First-principles data

## KBa₂CuO₂Cl₃ (P4/mmm)
DFT (r2SCAN) results
max. atomic moment: 0.50 μB
saturation magnetic polarisation Js: 0.00 T
FM stabilisation energy against the most favourable competing order: -83 meV per magnetic atom

## pyrite-type MgSe₂
DFT (r2SCAN) results
magnetic moment per atom: 0.00 μB per atom

## LiGaH₄ (I4₁/amd)
DFT (r2SCAN) results
average volume per atom: 10.4 A^3/atom

## K₂TlCl₃ (Cmcm)
DD-RSH-CAM with spin-orbit coupling results
computed energy band gap: 4.53 eV

## PdP₃ (Im3̄), compare: mixture
DFT (PBEsol) results
V_PBEsol: 16.67 A^3/atom
formation energy calculated with the PBEsol functional: -0.354 eV atom⁻¹

## KYF4 (Cmcm)
DFT (r2SCAN) results
density ρ: 2.86 g/cm^3
cohesive energy: 5.36 eV atom⁻¹
experiment: KYF4 (phase not stated): density = 3.6 g/cm³

## P₂O₅ (P2₁)
r2SCAN+rVV10 results
E_form: -2.10 eV atom⁻¹
experiment: P4O10 (hexagonal, R3c): formation enthalpy = -2984 kJ/mol, or -2.2091 eV/atom (298 K)

## V₂B₄O₁₁ (P1)
r2SCAN+U results
density ρ: 1.06 g/cm^3
energy above the lowest-energy combination of other phases: 55 meV atom⁻¹

## bialkali antimonide CsK₂Sb
DFT (PBE) results
average volume per atom: 41.9 A^3/atom

## NbVO₄ (Pna2₁)
r2SCAN+rVV10 results
magnetic moment per atom: 0.33 μB per atom

## C54 TiSi₂
DFT (PBE) results
elastic shear modulus: 112 GPa
modulus of elasticity in tension: 266 GPa
experiment: shear modulus = 116.9 GPa (single crystal, Hill average of Nakamura's measured elastic constants), Young's modulus = 258.9 GPa (293 K)

## AgV₂S₄ (I4₁/amd)
DFT (r2SCAN) results
max. atomic moment: 1.57 μB
saturation magnetic polarisation Js: 0.27 T
magnitude of the spin polarization at the Fermi level: 97 %
FM stabilisation energy against the most favourable competing order: 55 meV per magnetic atom